Relaxed structures from a DFT study of interstitial Ar in BP (F-43m)

They can include metastable forms and reference structures, such as a clean host or a free molecule. Learned potentials proposed many of the starting structures, and made any amorphous part.

A periodic cell (ArB27P27), relaxed in r2SCAN with forces of up to 0.17 eV/Å left:
55
Lattice="-6.8043 0 6.8043 0 6.8043 6.8043 -6.8043 6.8043 0" pbc="T T T"
B -4.488 4.499 0.021
B -6.771 6.727 0.05
B -2.188 2.148 0.128
B -4.537 2.288 2.289
B -6.791 4.505 2.326
B -2.255 4.508 2.299
B -4.518 6.782 2.308
B -6.801 9.016 2.313
P -3.403 3.392 3.416
P -5.658 5.649 3.431
P -7.966 7.896 3.412
B -6.813 6.779 4.548
B -6.735 2.171 4.602
B -4.532 4.511 4.571
B -2.254 6.779 4.577
B -9.077 9.052 4.552
B -4.502 9.056 4.584
B -6.809 11.319 4.555
B -8.656 4.117 4.96
P -5.655 3.361 5.697
P -7.914 5.666 5.715
P -3.409 5.658 5.689
P -10.222 7.906 5.65
P -5.683 7.934 5.662
P -7.948 10.191 5.682
B -6.842 4.484 6.803
B -9.097 6.786 6.815
B -4.558 6.806 6.792
B -11.329 9.032 6.835
B -6.81 9.063 6.822
B -9.082 11.324 6.829
P -5.79 5.684 7.847
P -7.974 7.944 7.94
P -10.236 10.209 7.945
P -5.666 10.199 7.946
P -7.919 3.353 7.978
P -10.193 5.646 7.966
P -12.462 7.897 7.967
P -3.403 7.924 7.952
P -7.955 12.434 7.984
B -4.749 4.546 8.918
B -2.279 6.821 9.049
B -6.862 6.808 9.079
B -9.062 9.077 9.128
P -4.069 6.318 9.561
P -7.942 5.655 10.22
P -10.188 7.92 10.242
P -5.689 7.934 10.202
P -12.5 10.186 10.208
P -7.765 10.062 10.289
Ar -9.985 11.371 10.619
B -4.604 6.847 11.345
P -7.895 7.87 12.525
P -12.438 12.434 12.466
P -10.104 10.015 12.692

A periodic cell (ArB27P27, charge +2), relaxed in r2SCAN with forces of up to 0.22 eV/Å left:
55
Lattice="-6.8043 0 6.8043 0 6.8043 6.8043 -6.8043 6.8043 0" pbc="T T T"
B -4.494 4.497 0.031
B -2.204 2.029 0.226
B -4.634 2.317 2.317
B -6.79 4.513 2.331
B -2.273 4.504 2.297
B -8.817 6.748 2.273
B -4.514 6.781 2.307
B -6.741 9.039 2.302
P -3.42 3.389 3.413
P -5.654 5.649 3.425
P -7.885 7.942 3.424
B -4.567 0.136 4.449
B -6.811 6.757 4.544
B -9.064 9.067 4.528
B -6.802 2.198 4.622
B -4.548 4.505 4.568
B -2.266 6.768 4.568
B -4.516 9.025 4.586
B -8.656 4.105 5.029
P -10.203 7.947 5.64
P -5.722 7.931 5.647
P -7.932 10.209 5.647
P -5.67 3.358 5.697
P -3.416 5.647 5.676
P -7.935 5.682 5.727
B -4.646 6.752 6.742
B -6.879 4.435 6.807
B -13.505 6.735 6.806
B -9.115 6.797 6.821
B -11.32 9.055 6.828
B -6.835 9.072 6.806
B -9.059 11.332 6.797
P -5.832 5.653 7.829
P -7.987 7.96 7.938
P -10.2 10.23 7.928
P -5.705 10.212 7.93
P -7.861 12.415 7.897
P -7.941 3.318 8.019
P -10.199 5.646 7.966
P -12.426 7.903 7.954
P -3.631 7.865 7.994
B -4.656 4.621 8.857
B -6.865 6.807 9.065
B -9.089 9.092 9.131
P -3.72 6.314 9.555
P -7.945 5.65 10.213
P -10.192 7.916 10.24
P -5.774 7.979 10.223
P -12.467 10.213 10.19
P -7.838 10.113 10.272
Ar -10.191 11.383 10.86
B -13.588 11.334 11.332
P -12.396 12.448 12.416
P -7.916 7.832 12.54
P -10.127 9.93 12.772

A periodic cell (ArB27P27, charge -2), relaxed in r2SCAN with forces of up to 0.19 eV/Å left:
55
Lattice="-6.8043 0 6.8043 0 6.8043 6.8043 -6.8043 6.8043 0" pbc="T T T"
B -4.489 4.508 0.045
B -2.18 2.216 0.093
B -2.181 0.092 2.207
B -0.114 2.169 2.167
B -4.529 2.269 2.272
B -6.791 4.543 2.276
B -2.27 4.536 2.271
P -3.4 3.405 3.406
P -5.665 5.69 3.407
P -7.94 7.932 3.404
B -4.768 8.826 4.418
B -4.481 0.028 4.508
B -6.789 2.268 4.545
B -4.539 4.543 4.549
B -0.051 4.487 4.5
B -2.281 6.818 4.55
B -9.078 9.066 4.547
B -8.83 4.617 4.642
B -6.805 6.82 4.56
P -5.666 3.409 5.682
P -7.87 5.714 5.713
P -3.409 5.682 5.683
P -10.203 7.939 5.67
P -5.701 7.912 5.684
P -7.96 10.202 5.682
B -6.8 4.556 6.822
B -9.066 6.82 6.835
B -4.537 6.814 6.826
B -11.332 9.061 6.811
B -6.812 9.076 6.829
B -9.086 11.349 6.832
P -7.934 3.394 7.93
P -10.206 5.673 7.94
P -5.691 5.688 7.919
P -12.48 7.904 7.9
P -3.38 7.951 7.932
P -10.239 10.223 7.948
P -5.656 10.21 7.935
P -7.914 12.482 7.917
P -7.969 7.97 7.974
B -4.718 4.452 8.91
B -11.329 6.8 9.066
B -6.812 6.815 9.085
B -9.101 9.118 9.14
P -12.734 10.008 10.031
P -9.981 12.684 10.149
P -7.958 5.673 10.205
P -10.244 7.935 10.223
P -5.652 7.94 10.208
P -7.918 10.233 10.234
Ar -10.99 10.934 10.956
P -12.453 12.437 12.438
P -7.918 7.923 12.477
P -9.974 10.184 12.687
B -13.562 13.56 13.565

A periodic cell (ArB27P27, charge -1, net moment 1 μB), relaxed in r2SCAN with forces of up to 0.14 eV/Å left:
55
Lattice="-6.8043 0 6.8043 0 6.8043 6.8043 -6.8043 6.8043 0" pbc="T T T"
B -0.028 0.03 0.045
B -2.217 2.213 0.05
B -4.526 4.525 0.113
B -2.186 0.06 2.196
B -0.066 2.187 2.193
B -4.524 2.258 2.271
B -6.79 4.531 2.27
B -2.262 4.521 2.27
B -4.529 6.793 2.269
P -3.391 3.391 3.395
P -5.662 5.662 3.395
P -7.929 7.927 3.382
B -4.511 0.118 4.537
B -6.79 2.26 4.54
B -8.923 4.536 4.546
B -4.528 4.526 4.539
B -0.123 4.515 4.542
B -6.796 6.798 4.537
B -2.262 6.791 4.541
B -4.543 8.924 4.539
B -9.062 9.058 4.536
P -5.662 3.391 5.667
P -7.901 5.669 5.67
P -3.392 5.66 5.667
P -5.671 7.898 5.668
P -10.186 7.955 5.668
P -7.958 10.186 5.669
B -6.794 4.528 6.808
B -9.067 6.79 6.81
B -4.528 6.793 6.809
B -11.33 9.061 6.808
B -6.789 9.067 6.808
B -9.064 11.329 6.809
P -7.936 3.381 7.922
P -5.669 5.664 7.906
P -12.476 7.921 7.922
P -7.929 7.929 7.935
P -3.382 7.933 7.924
P -10.189 10.192 7.908
P -7.923 12.473 7.923
P -10.193 5.662 7.952
P -5.664 10.193 7.952
B -4.531 4.524 8.931
B -6.789 6.787 9.085
B -9.069 9.069 9.088
P -12.632 10.036 10.066
P -10.034 12.623 10.072
P -7.954 5.66 10.195
P -10.195 7.906 10.196
P -5.663 7.947 10.195
P -7.903 10.195 10.194
Ar -11.321 11.315 11.235
P -7.928 7.927 12.472
P -10.079 10.089 12.581
P -12.575 12.568 12.572

A periodic cell (ArB27P27, charge +1, net moment 1 μB), relaxed in r2SCAN with forces of up to 0.22 eV/Å left:
55
Lattice="-6.8043 0 6.8043 0 6.8043 6.8043 -6.8043 6.8043 0" pbc="T T T"
B -4.484 4.496 0.026
B -6.746 6.733 0.029
B -2.191 2.103 0.159
B -4.563 2.285 2.296
B -6.784 4.512 2.318
B -2.261 4.507 2.295
B -8.993 6.788 2.254
B -4.516 6.782 2.305
B -6.784 9.021 2.305
P -3.405 3.388 3.414
P -5.655 5.65 3.425
P -7.938 7.909 3.417
B -6.809 6.773 4.545
B -9.068 9.058 4.545
B -6.797 11.323 4.543
B -6.773 2.196 4.601
B -4.535 4.51 4.565
B -2.257 6.775 4.57
B -4.508 9.034 4.588
B -8.656 4.123 4.985
P -10.217 7.93 5.646
P -5.662 3.366 5.691
P -3.406 5.65 5.681
P -7.926 5.682 5.716
P -5.694 7.926 5.662
P -7.938 10.198 5.669
B -6.86 4.468 6.798
B -9.106 6.796 6.818
B -4.58 6.779 6.779
B -11.33 9.046 6.832
B -6.815 9.066 6.815
B -9.069 11.325 6.815
P -5.809 5.668 7.832
P -7.978 7.956 7.94
P -10.222 10.223 7.939
P -5.673 10.199 7.938
P -7.918 12.426 7.949
P -7.928 3.341 7.991
P -10.194 5.648 7.964
P -12.449 7.9 7.96
P -3.457 7.884 7.975
B -4.717 4.575 8.893
B -6.856 6.809 9.07
B -9.079 9.09 9.129
P -3.908 6.285 9.588
P -7.94 5.652 10.216
P -10.19 7.918 10.239
P -5.733 7.967 10.213
P -12.493 10.186 10.202
P -7.807 10.103 10.266
Ar -10.126 11.369 10.775
B -4.601 6.895 11.306
P -12.424 12.438 12.448
P -7.903 7.857 12.525
P -10.104 9.974 12.729

A periodic cell (ArB27P27, charge +2), relaxed in r2SCAN with forces of up to 0.22 eV/Å left:
55
Lattice="-6.8043 0 6.8043 0 6.8043 6.8043 -6.8043 6.8043 0" pbc="T T T"
B -0.052 2.276 2.299
B -2.283 4.503 2.292
B -6.778 4.581 2.26
P -3.47 3.391 3.386
P -5.66 5.702 3.408
P -7.973 7.894 3.387
B -0.438 4.114 4.119
B -2.451 2.109 4.463
B -6.783 2.314 4.532
B -9.048 4.576 4.533
B -4.543 4.556 4.547
B -6.806 6.819 4.545
B -4.547 9.117 4.575
P -8.193 9.969 5.635
Ar -6.537 11.647 5.648
P -5.667 3.436 5.683
P -7.924 5.694 5.681
P -3.403 5.687 5.662
P -5.676 7.954 5.666
P -10.237 7.929 5.855
P -11.84 6.322 5.989
B -9.066 2.292 6.791
B -2.28 4.548 6.789
B -6.806 4.555 6.821
B -4.537 6.822 6.796
B -6.814 9.082 6.787
B -6.708 0.208 6.891
B -4.555 2.366 6.897
B -11.155 4.648 6.89
B -8.996 6.807 6.892
P -7.946 3.412 7.933
P -5.669 5.692 7.927
P -3.401 7.959 7.9
P -5.648 10.284 7.901
P -7.882 12.515 7.904
P -7.903 7.973 7.976
P -10.19 10.261 7.978
P -10.108 5.704 8.054
P -12.464 8.058 8.055
B -2.255 6.8 9.008
B -4.56 9.104 9.009
B -4.566 4.571 9.081
B -6.79 6.794 9.081
B -11.311 6.855 9.134
B -9.052 9.111 9.101
P -8.004 5.68 10.148
P -10.178 7.987 10.249
P -5.688 8 10.153
P -12.478 10.166 10.156
P -7.911 10.254 10.196
P -10.163 12.476 10.151
B -4.509 6.846 11.13
B -9.043 6.815 11.378
P -7.887 7.984 12.469
P -10.182 10.271 12.468

A periodic cell (ArB27P27), relaxed in r2SCAN with forces of up to 0.13 eV/Å left:
55
Lattice="-6.8043 0 6.8043 0 6.8043 6.8043 -6.8043 6.8043 0" pbc="T T T"
B -4.587 6.646 2.088
P -5.658 5.635 3.328
P -3.378 3.397 3.355
P -7.912 7.935 3.37
B -6.786 2.27 4.516
B -2.266 2.259 4.502
B -4.518 4.529 4.491
B -6.727 6.834 4.471
B -8.981 4.643 4.593
B -5.211 9.626 5.062
P -5.637 3.396 5.637
P -7.8 5.739 5.628
P -3.4 5.685 5.61
P -10.178 7.924 5.637
P -7.978 10.215 5.641
P -5.782 7.947 5.71
P -9.833 4.05 6.282
B -4.9 10.805 6.254
B -8.954 6.864 6.74
B -2.301 4.544 6.789
B -6.722 4.552 6.802
B -4.498 6.86 6.765
B -11.318 9.052 6.776
B -6.894 9.053 6.825
B -8.969 2.346 6.888
P -9.897 5.667 7.903
P -5.602 5.693 7.925
P -12.456 7.895 7.876
P -7.908 7.95 7.898
P -3.366 7.987 7.91
P -10.206 10.182 7.927
P -5.72 10.152 7.881
P -7.948 12.468 7.903
P -7.797 3.383 7.982
B -2.255 6.811 9.048
B -9.033 9.024 8.982
B -4.531 9.082 9.038
B -6.826 11.318 9.038
B -8.956 4.486 9.11
B -6.772 6.807 9.055
B -13.528 9.029 9.081
B -11.305 11.333 9.101
P -9.851 7.384 9.633
P -7.9 5.65 10.186
P -5.646 7.942 10.185
P -7.946 10.195 10.194
P -12.558 10.271 10.173
P -10.169 12.481 10.215
B -6.877 4.577 11.288
B -9.018 6.72 11.275
B -11.329 13.596 11.33
Ar -10.263 9.071 11.362
P -7.929 7.948 12.442
P -12.515 12.453 12.398
B -6.812 6.788 13.569

A periodic cell (ArB27P27, charge +1, net moment 1 μB), relaxed in r2SCAN with forces of up to 0.27 eV/Å left:
55
Lattice="-6.8043 0 6.8043 0 6.8043 6.8043 -6.8043 6.8043 0" pbc="T T T"
B -0.037 2.27 2.273
B -2.289 4.517 2.269
B -6.791 4.571 2.27
P -3.452 3.394 3.375
P -5.661 5.699 3.406
P -7.964 7.909 3.376
B -0.422 4.133 4.114
B -4.498 0.058 4.473
B -2.398 2.156 4.46
B -6.791 2.299 4.543
B -9.062 4.568 4.542
B -4.538 4.553 4.537
B -6.808 6.821 4.537
Ar -6.465 11.716 5.528
P -8.153 10.008 5.607
P -5.664 3.432 5.675
P -7.929 5.696 5.674
P -3.403 5.684 5.66
P -10.211 7.954 5.721
P -5.676 7.956 5.659
P -11.825 6.342 6.191
B -9.078 2.283 6.798
B -4.529 2.344 6.848
B -2.264 4.547 6.777
B -6.806 4.555 6.81
B -9.018 6.833 6.847
B -4.54 6.82 6.796
B -6.813 9.095 6.775
B -11.195 4.614 6.933
B -13.548 6.976 6.935
P -7.946 3.413 7.922
P -5.671 5.689 7.927
P -3.41 7.951 7.917
P -5.662 10.263 7.918
P -7.903 12.505 7.92
P -10.117 5.714 8.032
P -12.45 8.049 8.035
P -7.91 7.975 7.952
P -10.189 10.255 7.953
B -2.279 6.793 9.04
B -4.569 9.082 9.04
B -4.556 4.566 9.078
B -6.794 6.804 9.078
B -11.309 6.855 9.136
B -9.054 9.109 9.091
P -8.012 5.677 10.123
P -12.484 10.157 10.126
P -10.178 7.986 10.247
P -5.683 7.958 10.2
P -7.921 10.242 10.208
P -10.205 12.483 10.199
B -9.042 6.808 11.371
B -11.355 9.121 11.369
P -7.893 7.964 12.486
P -10.202 10.271 12.485

A periodic cell (ArB27P27, charge +1, net moment 1 μB), relaxed in r2SCAN with forces of up to 0.27 eV/Å left:
55
Lattice="-6.8043 0 6.8043 0 6.8043 6.8043 -6.8043 6.8043 0" pbc="T T T"
B -4.549 2.324 2.288
B -6.792 4.568 2.295
B -6.843 9.079 2.316
P -3.244 3.488 3.254
P -5.631 5.868 3.269
P -7.976 7.948 3.42
B -4.125 4.992 4.147
B -2.294 2.326 4.54
B -0.026 4.56 4.539
B -6.794 6.828 4.541
B -2.332 6.789 4.492
B -4.559 9.096 4.539
Ar -5.355 3.72 4.62
P -7.941 5.67 5.647
P -3.397 5.719 5.7
P -10.261 7.987 5.65
P -5.69 7.97 5.672
P -7.955 10.233 5.672
P -6.29 2.842 6.318
B -2.3 4.529 6.815
B -11.359 4.565 6.804
B -4.588 6.819 6.812
B -0.057 6.773 6.828
B -9.075 6.853 6.762
B -6.818 9.106 6.814
B -2.347 9.061 6.825
B -6.889 4.559 6.868
B -11.377 9.033 6.878
P -10.202 5.723 7.879
P -5.701 5.666 7.931
P -7.954 7.971 7.922
P -10.26 10.222 7.934
P -5.682 10.242 7.941
P -7.994 3.396 7.956
P -12.525 7.924 7.963
P -3.461 7.943 7.961
P -7.979 12.46 7.965
B -9.01 4.612 8.984
B -11.316 6.906 8.995
B -4.571 4.551 9.083
B -6.816 6.836 9.06
B -2.307 6.813 9.093
B -9.088 9.109 9.061
P -7.935 5.7 10.179
P -5.711 7.944 10.222
P -10.225 7.988 10.179
P -12.505 10.223 10.213
P -7.976 10.214 10.225
P -10.243 12.487 10.215
B -4.574 6.821 11.351
B -7.016 8.906 11.379
B -9.104 11.353 11.35
P -8.092 7.831 12.494
P -10.239 10.221 12.476
P -12.508 12.489 12.476

A periodic cell (ArB27P27, charge +1, net moment 1 μB), relaxed in r2SCAN with forces of up to 0.16 eV/Å left:
55
Lattice="-6.8043 0 6.8043 0 6.8043 6.8043 -6.8043 6.8043 0" pbc="T T T"
B -2.277 4.491 2.267
B -4.548 6.763 2.263
B -6.926 8.906 2.297
P -3.417 3.362 3.388
P -5.685 5.63 3.386
P -8.037 7.825 3.403
P -6.237 9.509 4.021
B -4.54 4.508 4.519
B -6.842 6.722 4.536
B -9.143 9.008 4.556
B -4.519 8.991 4.575
B -6.955 11.245 4.683
P -5.67 3.377 5.646
P -3.389 5.665 5.606
P -7.963 5.608 5.666
P -10.261 7.873 5.673
P -5.72 7.895 5.661
P -8.056 10.146 5.748
B -4.476 6.892 6.68
B -9.044 2.277 6.773
B -4.565 2.256 6.814
B -6.764 4.523 6.794
B -2.273 4.543 6.783
B -9.096 6.754 6.805
B -6.845 9.028 6.844
B -4.549 11.296 6.8
P -5.603 5.841 7.718
P -7.92 3.377 7.948
P -10.22 5.622 7.932
P -7.966 7.888 7.943
P -3.384 7.963 7.881
P -10.141 10.189 7.853
P -5.685 10.167 7.927
P -7.924 12.454 7.904
P -12.491 7.904 7.952
B -4.111 4.942 8.623
B -6.779 6.77 9.045
B -2.262 6.803 9.001
B -4.538 9.044 9.053
B -9.09 9.056 9.074
B -6.812 11.311 9.057
Ar -5.496 4.195 9.508
P -7.94 5.608 10.195
P -10.231 7.913 10.182
P -5.672 7.91 10.175
P -7.938 10.174 10.183
P -10.118 12.532 10.16
B -4.571 6.741 11.303
B -9.053 6.787 11.301
B -6.801 9.044 11.322
B -9.083 11.296 11.307
P -7.929 7.917 12.446
P -10.227 10.187 12.443
P -12.498 12.391 12.454
B -13.599 13.582 13.583

A periodic cell (ArB64P64), relaxed in r2SCAN with forces of up to 0.10 eV/Å left:
129
Lattice="-9.0723 0 9.0723 0 9.0723 9.0723 -9.0723 9.0723 0" pbc="T T T"
B -6.725 4.572 2.241
B -4.509 2.273 2.263
B -11.332 9.07 2.266
B -6.835 9.063 2.258
P -3.379 3.411 3.397
P -5.64 5.684 3.395
P -7.949 7.932 3.404
P -10.203 10.207 3.4
B -8.949 4.599 4.525
B -4.5 4.556 4.533
B -6.799 6.803 4.529
B -13.581 9.071 4.54
B -9.079 9.071 4.538
B -11.33 11.344 4.539
B -6.857 11.355 4.55
B -6.732 2.291 4.558
B -4.707 9.017 4.613
P -5.612 3.421 5.689
P -7.888 5.694 5.67
P -3.378 5.695 5.671
P -10.199 7.926 5.666
P -5.741 7.91 5.708
P -12.451 10.203 5.68
P -7.956 10.202 5.687
P -10.202 12.479 5.676
B -6.766 4.546 6.813
B -9.044 6.8 6.777
B -4.53 6.815 6.804
B -15.797 9.045 6.839
B -11.327 9.059 6.813
B -6.805 9.071 6.801
B -13.571 11.339 6.825
B -9.088 11.337 6.826
B -4.554 11.333 6.789
B -11.327 13.616 6.813
B -6.818 13.609 6.804
B -8.949 2.258 6.865
P -10.171 5.587 7.855
P -5.635 5.677 7.947
P -12.468 7.918 7.929
P -7.892 7.936 7.904
P -3.398 7.95 7.939
P -5.678 10.2 7.939
P -7.943 12.47 7.949
P -10.197 14.75 7.946
P -7.888 3.403 7.962
P -14.713 10.201 7.951
P -10.204 10.181 7.971
P -12.448 12.474 7.966
B -11.373 6.709 8.975
B -8.994 9.056 9.01
B -9.043 4.513 9.068
B -6.774 6.804 9.07
B -2.267 6.807 9.074
B -13.616 9.051 9.069
B -4.533 9.078 9.075
B -15.873 11.333 9.07
B -11.332 11.32 9.132
B -6.806 11.343 9.087
B -13.601 13.607 9.084
B -9.071 13.603 9.086
P -9.751 7.394 9.663
P -10.199 3.401 10.191
P -7.891 5.638 10.207
P -12.466 5.661 10.185
P -14.756 7.931 10.199
P -5.662 7.944 10.213
P -17.023 10.207 10.199
P -7.936 10.222 10.249
P -3.386 10.207 10.197
P -12.655 10.294 10.191
P -14.814 12.512 10.177
P -5.634 12.472 10.186
P -12.47 14.744 10.218
P -7.922 14.739 10.203
P -10.2 17.008 10.202
P -10.197 12.48 10.256
B -9.078 2.273 11.337
B -11.327 4.545 11.327
B -6.804 4.534 11.339
B -8.995 6.743 11.327
B -13.616 6.801 11.317
B -13.783 11.417 11.285
B -13.605 15.88 11.345
B -9.068 15.867 11.336
Ar -10.334 9.087 11.356
B -6.786 9.087 11.355
B -11.351 13.599 11.361
B -9.008 11.471 11.455
B -12.117 9.606 11.875
P -12.573 12.45 12.403
P -10.206 5.703 12.451
P -7.936 7.982 12.491
P -14.832 10.214 12.484
P -5.636 10.213 12.48
P -17.029 12.493 12.47
P -7.802 12.562 12.474
P -14.75 14.745 12.468
P -10.187 14.729 12.483
P -12.459 17.002 12.475
P -12.655 7.922 12.561
B -11.802 10.79 13.059
P -9.938 10.851 13.118
B -9.089 4.559 13.606
B -6.807 6.82 13.611
B -11.335 6.862 13.59
B -13.627 13.592 13.599
B -11.326 15.861 13.605
B -9.007 9.186 13.741
P -10.198 7.986 14.747
P -12.573 10.137 14.719
P -9.936 12.446 14.712
P -14.765 12.473 14.742
P -12.45 14.693 14.71
P -17.015 14.754 14.738
P -14.704 16.991 14.739
P -7.801 10.207 14.83
B -11.298 13.481 15.746
B -9.071 6.818 15.871
B -11.35 9.092 15.865
B -13.58 15.842 15.861
P -10.187 10.217 16.995
P -12.448 12.446 16.961
P -14.733 14.73 16.997
P -16.994 17.008 17.006
B -9.069 9.069 18.132
B -11.326 11.338 18.127
B -13.581 13.595 18.11
B -15.872 15.867 18.134

A periodic cell (ArB64P64, charge +2), relaxed in r2SCAN with forces of up to 0.10 eV/Å left:
129
Lattice="-9.0723 0 9.0723 0 9.0723 9.0723 -9.0723 9.0723 0" pbc="T T T"
B -4.536 4.536 0.019
B -6.805 6.806 0.019
B -0.18 2.09 2.206
B -4.543 2.267 2.283
B -6.805 4.536 2.283
B -2.281 4.522 2.275
B -9.073 6.799 2.281
B -4.538 6.804 2.283
B -6.819 9.061 2.274
P -3.41 3.398 3.415
P -5.672 5.669 3.413
P -7.943 7.932 3.415
P -10.301 10.114 3.431
B -4.541 4.535 4.547
B -0.012 4.511 4.51
B -6.808 6.801 4.546
B -2.268 6.801 4.538
B -4.542 9.073 4.537
B -6.831 11.334 4.503
B -6.808 2.273 4.559
B -9.07 4.534 4.558
B -11.26 6.797 4.635
B -9.075 9.063 4.553
B -13.616 9.154 4.636
B -11.353 11.339 4.553
P -5.671 3.404 5.686
P -7.938 5.67 5.685
P -3.403 5.668 5.671
P -5.673 7.938 5.67
P -10.164 7.955 5.733
P -12.458 10.248 5.733
P -7.942 10.212 5.678
P -10.205 12.47 5.681
B -6.813 4.529 6.81
B -2.269 4.538 6.805
B -9.054 6.795 6.844
B -4.54 6.802 6.798
B -11.325 9.087 6.848
B -6.805 9.072 6.803
B -9.065 11.348 6.818
B -13.619 11.36 6.844
B -11.297 4.511 6.886
B -13.575 6.84 6.885
B -15.901 9.123 6.889
P -7.961 3.38 7.92
P -5.674 5.666 7.929
P -3.408 7.935 7.922
P -5.68 10.226 7.918
P -7.927 12.485 7.941
P -10.191 14.735 7.922
P -10.209 5.666 7.966
P -7.929 7.942 7.958
P -12.447 7.963 8.005
P -14.748 10.21 7.972
P -10.191 10.218 7.971
P -12.468 12.482 7.958
B -6.851 2.214 9.042
B -9.136 4.487 9.035
B -2.264 6.791 9.038
B -4.554 9.078 9.037
B -4.561 4.538 9.068
B -11.321 6.805 9.117
B -6.804 6.775 9.069
B -0.036 9.035 9.062
B -13.608 9.091 9.115
B -9.057 9.076 9.099
B -6.799 11.35 9.074
B -2.312 11.303 9.062
B -11.335 11.354 9.098
B -9.063 13.614 9.073
P -8.033 5.642 10.115
P -14.762 12.389 10.125
P -10.276 3.357 10.191
P -12.476 5.669 10.225
P -14.744 7.937 10.225
P -10.182 7.941 10.242
P -5.686 7.968 10.18
P -17.055 10.143 10.192
P -12.467 10.225 10.239
P -7.926 10.221 10.218
P -3.445 10.182 10.212
P -10.19 12.484 10.217
P -5.673 12.476 10.219
P -12.442 14.726 10.179
P -7.936 14.74 10.219
P -10.228 16.972 10.21
B -7.243 4.092 10.911
B -4.502 6.838 11.178
B -2.317 9.022 11.32
B -11.322 13.621 11.349
B -9.047 6.776 11.371
B -11.333 9.077 11.366
B -6.79 9.09 11.351
B -9.064 11.347 11.355
B -13.633 11.36 11.368
P -17.26 12.226 12.4
Ar -15.587 13.964 12.414
P -10.214 5.656 12.478
P -12.475 7.938 12.483
P -7.893 7.954 12.491
P -14.756 10.2 12.476
P -10.199 10.214 12.488
P -5.668 10.222 12.5
P -12.461 12.517 12.485
P -7.936 12.477 12.493
P -10.192 14.746 12.498
P -12.451 17.035 12.653
P -14.066 15.418 12.86
B -9.063 9.072 13.617
B -11.343 11.35 13.615
B -13.401 13.713 13.726
B -15.772 16.091 13.74
P -10.204 7.934 14.736
P -12.482 10.212 14.733
P -14.729 12.528 14.727
P -16.968 14.764 14.743
P -7.94 10.206 14.761
P -10.209 12.473 14.759
P -12.346 14.765 14.904
P -14.72 17.144 14.908
B -9.062 6.806 15.861
B -11.349 9.068 15.861
B -9.091 11.324 15.873
B -13.616 11.359 15.851
B -15.859 13.629 15.885
P -10.228 10.187 17.007
P -12.494 12.463 17.024
P -14.734 14.752 17.038
P -17.021 16.997 17.026

A periodic cell (ArB27P27, charge +2), relaxed in r2SCAN with forces of up to 0.33 eV/Å left:
55
Lattice="-6.8043 0 6.8043 0 6.8043 6.8043 -6.8043 6.8043 0" pbc="T T T"
B -2.278 2.286 0.009
B -2.273 0.018 2.256
B -4.536 2.283 2.257
B -2.28 4.551 2.27
B -4.732 6.638 2.325
P -3.406 3.409 3.387
P -5.81 5.543 3.407
P -7.95 7.951 3.382
P -3.893 7.538 3.988
B -4.523 0.034 4.54
B -2.261 2.291 4.519
B -4.573 4.494 4.536
B -6.864 6.777 4.525
B -2.279 6.78 4.615
B -4.589 9.146 4.583
P -5.699 7.89 5.649
P -7.908 10.26 5.582
P -5.679 3.381 5.691
P -3.436 5.635 5.671
P -7.967 5.666 5.679
P -10.186 7.971 5.662
B -2.209 4.633 6.709
B -6.697 9.162 6.676
B -6.789 0.034 6.796
B -6.816 4.537 6.811
B -11.331 4.578 6.794
B -4.546 6.794 6.824
B -9.05 6.852 6.801
B -11.296 9.099 6.823
P -7.721 8.013 7.758
P -10.139 10.401 7.801
P -7.949 3.417 7.94
P -5.684 5.671 7.939
P -3.41 7.951 7.926
P -5.634 10.23 7.897
P -7.934 12.523 7.901
P -10.217 5.674 7.952
P -12.487 7.953 7.957
B -8.584 9.56 8.66
B -6.855 11.304 9.003
B -6.815 2.283 9.073
B -6.797 6.862 9.065
Ar -9.813 8.189 9.074
B -11.297 11.366 9.068
P -7.973 5.724 10.173
P -5.657 7.961 10.2
P -12.473 10.227 10.165
P -7.911 10.238 10.249
P -10.202 12.507 10.202
B -6.785 4.602 11.292
B -6.802 9.054 11.348
B -9.102 11.355 11.337
P -7.957 7.959 12.484
P -10.207 10.222 12.482
P -12.461 12.514 12.455

A periodic cell (ArB27P27, charge +2), relaxed in r2SCAN with forces of up to 0.22 eV/Å left:
55
Lattice="-6.8043 0 6.8043 0 6.8043 6.8043 -6.8043 6.8043 0" pbc="T T T"
B -2.304 2.327 0.064
B -5.048 6.363 1.883
B -6.8 4.592 2.231
B -4.564 2.275 2.288
B -2.329 4.533 2.299
B -6.84 9.034 2.279
P -3.431 3.392 3.424
P -7.977 7.937 3.42
P -5.74 5.66 3.46
B -6.768 2.338 4.544
B -4.538 4.545 4.549
B -6.822 11.268 4.521
B -9.072 4.603 4.58
B -2.249 6.659 4.574
B -6.83 6.848 4.574
B -9.109 9.06 4.564
B -4.494 9.122 4.692
P -5.669 3.44 5.698
P -3.43 5.647 5.71
P -7.958 5.72 5.727
P -10.251 7.931 5.687
P -5.662 7.938 5.711
P -7.966 10.175 5.681
B -0.182 6.729 6.663
B -4.589 2.251 6.807
B -6.817 4.561 6.842
B -4.543 6.802 6.841
B -6.838 9.054 6.833
B -9.105 11.302 6.823
B -4.615 11.308 6.778
B -9.146 6.817 6.866
P -12.752 7.886 7.733
P -10.288 5.553 7.873
P -5.704 10.191 7.938
P -8.016 12.467 7.92
P -7.95 3.429 7.972
P -5.673 5.67 7.97
P -7.952 7.933 7.995
P -3.425 7.951 7.96
P -10.211 10.213 7.982
B -6.809 6.799 9.105
B -2.298 6.812 9.089
B -11.345 11.334 9.107
Ar -10.81 7.857 9.157
B -8.887 9.219 9.169
P -7.929 5.631 10.195
P -5.686 7.948 10.22
P -12.441 10.148 10.213
P -7.843 10.358 10.241
P -10.229 12.489 10.223
P -9.651 8.29 10.835
B -4.571 6.804 11.356
P -12.535 12.446 12.418
P -7.976 8.074 12.458
P -10.222 10.296 12.54
